PBEsol+DMFT predicts that LiCa<sub>2</sub>RuO<sub>6</sub> (I4/m) (uniaxial [110] strain of +1.6%, laterally clamped) has a maximum PM-phase persistent d-shell moment of 0.525 μB, a largest unscreened (instantaneous) d-shell local moment of 1.752 μB and a quasiparticle mass enhancement of 1.357. DFT (PBEsol) gives KNaCdSnS<sub>4</sub> (C2) a harmonic average of the effective mass of holes over crystal directions of 2.696 m_0. rev-vdW-DF2 predicts that W<sub>3</sub>NbSi<sub>8</sub> (Cmmm) (remark: doubtful: it includes the strain energy of another functional's geometry) has an E<sub>form</sub> of -0.31 eV per atom. DFT (r2SCAN) gives Zr4Au (C2/m) a V/N of 21.8 Å3/atom. DFT (PBEsol) predicts that ordered PtSi<sub>0.25</sub>Ge<sub>0.75</sub> (Pm) ((100) in-plane biaxial strain of -2%) has a V/N of 15.6 Å3/atom. DD-RSH-CAM gives C<sub>8</sub>H<sub>20</sub>Cu<sub>2</sub>I<sub>2</sub>N<sub>4</sub>S<sub>4</sub> (P-1) a calculated bandgap of 4.80 eV. DFT (PBEsol) predicts that scheelite-type ZrSiO<sub>4</sub> ((110) in-plane biaxial strain of -0.75%) has a V/N of 9.7 Å3/atom. As measured, unstrained ZrSiO4 (I41/a) has a volume of 9.81 Å³/atom (diffraction). DFT (PBEsol) predicts that LiYbRhSb (F-43m) has a D(E) averaged from about 0.2 eV below to about 0.2 eV above E<sub>F</sub> of 2.964 states/eV per atom, a mean carrier speed at the Fermi energy of 0.754 10⁵ m/s, a spin polarization P close to the Fermi level of -67.48 % and a largest on-site spin moment of 0.295 μB. DFT-LDA predicts that Cu<sub>2</sub>HgGeTe<sub>4</sub> (Aem2) has a D(E) averaged from about 0.4 eV below to about 0.4 eV above E<sub>F</sub> of 0.357 states/eV per atom. hybrid DFT (HSE06) predicts that ordered Hg<sub>0.75</sub>Zn<sub>0.25</sub>Se<sub>0.5</sub>Te<sub>0.5</sub> (R3m) (constrained to the Cd<sub>3</sub>ZnSe<sub>2</sub>Te<sub>2</sub> lattice) has a calculated bandgap of 0.00 eV. B3LYP predicts that Pb<sub>4</sub>HgSeTe<sub>4</sub> (I4/mmm) has a calculated bandgap of 0.76 eV. DFT (r2SCAN) predicts that Zn6S3Se2Te (R3m) (+1.5% shear strain between [0001] and [1-100]) has a ΔE vs. the undeformed cell of 0.412 meV/atom and a stress in shear of 0.400 GPa. DFT (PBEsol) gives MnMgGe (I4mm) a D(E) averaged from about 0.2 eV below to about 0.2 eV above E<sub>F</sub> of 0.398 states/eV per atom, a mean carrier speed at the Fermi energy of 1.575 10⁵ m/s, a spin polarization P close to the Fermi level of -69.17 % and a largest on-site spin moment of 1.001 μB. In the lab, MnMgGe (P4/nmm) shows an ordered moment of 2.9 μB (powder, for Mn, 2 K, neutron diffraction). DFT (PBEsol) gives Mn<sub>3</sub>AlB<sub>4</sub> (Pmmm) ((001) in-plane biaxial strain of -2%) a net magnetic moment μ of 0.26 μ_B/atom. HSEsol+SOC gives SrCd<sub>6</sub>ZnAg<sub>3</sub> (Amm2) (at a pressure of 4 GPa) a D(E) averaged from about 0.4 eV below to about 0.4 eV above E<sub>F</sub> of 0.344 states/eV per atom. DFT (r2SCAN) predicts that Nb<sub>3</sub>Ru (Cmcm) ((001) in-plane biaxial strain of +1%) has a D(E) averaged from about 0.2 eV below to about 0.2 eV above E<sub>F</sub> of 0.571 states/eV per atom, a ΔE vs. the undeformed cell of 2.857 meV/atom and a mean in-plane stress (negative in compression) of 2.992 GPa. DFT (PBEsol) gives SrCaMgPAs (Cmc2<sub>1</sub>) ((100) in-plane biaxial strain of +1.2%) a V/N of 25.8 Å3/atom. DFT (PBEsol) gives LaNiNb<sub>2</sub>O<sub>7</sub>Cl (P4/mmm) a D(E) averaged from about 0.4 eV below to about 0.4 eV above E<sub>F</sub> of 0.269 states/eV per atom, a spin polarization P close to the Fermi level of -34.51 % and a largest on-site spin moment of 0.473 μB. DFT (PBEsol) predicts that Al<sub>4</sub>P<sub>3</sub>Bi (I-42m) (remark: doubtful) has an orientationally averaged electronic relative permittivity ε<sub>r</sub>,∞ of 10.39 and a n<sub>avg</sub> (long-wavelength limit, mean over directions) of 3.223. DFT (PBEsol) gives Zr27O49 (P3m1) (+0.8% biaxial strain in the (11-20) plane) a V/N of 11.5 Å3/atom. DFT-LDA gives LaMnGe (P4/nmm) (+1% uniaxial strain parallel to [001]) a V/N of 19.8 Å3/atom. DD-r2SCANH predicts that SrIn<sub>2</sub>S<sub>4</sub> (I422) has a calculated min. direct gap of 3.963 eV. rev-vdW-DF2 predicts that LiCdCl3 (C2/m) has an E<sub>form</sub> of -1.46 eV per atom. DFT (r2SCAN) predicts that Rb<sub>2</sub>PdF<sub>3</sub>Cl (Amm2) has a shear modulus (VRH average) of 10.78 GPa, a Hill-averaged Young's modulus of 27.52 GPa, a polycrystalline Poisson's ratio ν (Hill average) of 0.277, a longitudinal wave speed c<sub>L</sub> in a polycrystal of 2.984 km s⁻¹ and a polycrystalline transverse sound velocity of 1.657 km s⁻¹.